Computed values

FeNi (Pm-3m, no. 221); PBE; volume per atom: 12 Å3/atom [measured: FeNi (P4/mmm): volume 11.49 Å³/atom (diffraction)]
AuGaSeTe (R3m), +1% biaxial strain in the (0001) plane; AM05; volume per atom: 29 Å3/atom
Al3PAsSb (P3m1, no. 156); PBE; volume per atom: 25 Å3/atom
GaAlNAs (P3m1, no. 156), (0001) biaxial strain, ε = -1%; LDA; volume per atom: 16 Å3/atom
ordered Ba0.5Sr0.5HfO3 (P4/mmm, no. 123); RPBE; volume per atom: 15 Å3/atom
CaYPS (P4/mmm, no. 123), (100) biaxial strain, ε = -0.8%; PBEsol; volume per atom: 22 Å3/atom
orthorhombic Cu3AsS4, (001) biaxial strain, ε = -0.75%; PBEsol; volume per atom: 18 Å3/atom [measured: unstrained Cu3AsS4 (Pmn21): volume 18.27 Å³/atom (diffraction)]
S (P3121, no. 152); PET-OMat-S (machine-learned potential); volume per atom: 34 Å3/atom [measured: S (Fddd): volume 25.52 Å³/atom (diffraction)]
hexagonal MoP, (0001) biaxial strain, ε = -1%; PBE; volume per atom: 14 Å3/atom [measured: unstrained MoP (P-6m2): volume 14.35 Å³/atom (diffraction)]
ordered GeS0.25Se0.75 (Pm, no. 6); rev-vdW-DF2; volume per atom: 23 Å3/atom
YLuO3 (R-3c, no. 167); SevenNet-0 (machine-learned potential); volume per atom: 14 Å3/atom
hexagonal InFeO3 (P63/mmc, no. 194); PBE; volume per atom: 12 Å3/atom [measured: volume 11.67 Å³/atom (296 K, diffraction)]
PbSn3O4 (Cm, no. 8); LDA; volume per atom: 17 Å3/atom
Ca3Ga8 (Immm, no. 71), (001) biaxial strain, ε = +1%; PET-OMat-S (machine-learned potential); volume per atom: 22 Å3/atom
orthorhombic GeS, (100) biaxial strain, ε = +3%; rev-vdW-DF2; volume per atom: 22 Å3/atom [measured: unstrained GeS (Pnma): volume 20.48 Å³/atom (diffraction)]
PtCu5Al2 (R-3m, no. 166), pressure: 4 GPa; EAM (force field); volume per atom: 12 Å3/atom
MoRu (P-6m2, no. 187); PET-MAD-S 1.6 (machine-learned potential); volume per atom: 15 Å3/atom
Pt2NiGe2 (Amm2, no. 38), pressure: 2.5 GPa; SevenNet-0 (machine-learned potential); volume per atom: 15 Å3/atom
CsCl-type YRh; r2SCAN; volume per atom: 20 Å3/atom [measured: volume 19.77 Å³/atom (diffraction)]
HfWO4 (Cmmm); PBE; volume per atom: 12 Å3/atom
MnBr2 (C2/m, no. 12), pressure: 4.5 GPa; rev-vdW-DF2; volume per atom: 23 Å3/atom
vacancy-ordered double perovskite Cs2SnCl6, +0.8% strain applied along the [001] axis; MACE-MPA-0 (machine-learned potential); volume per atom: 35 Å3/atom [measured: unstrained Cs2SnCl6 (Fm-3m): volume 30.97 Å³/atom (diffraction)]
Li2SnF6 (P-31m, no. 162), +0.5% strain applied along the [11-20] axis; r2SCAN; volume per atom: 11 Å3/atom
NbSi4C5 (R3m); PET-MAD-S 1.6 (machine-learned potential); volume per atom: 11 Å3/atom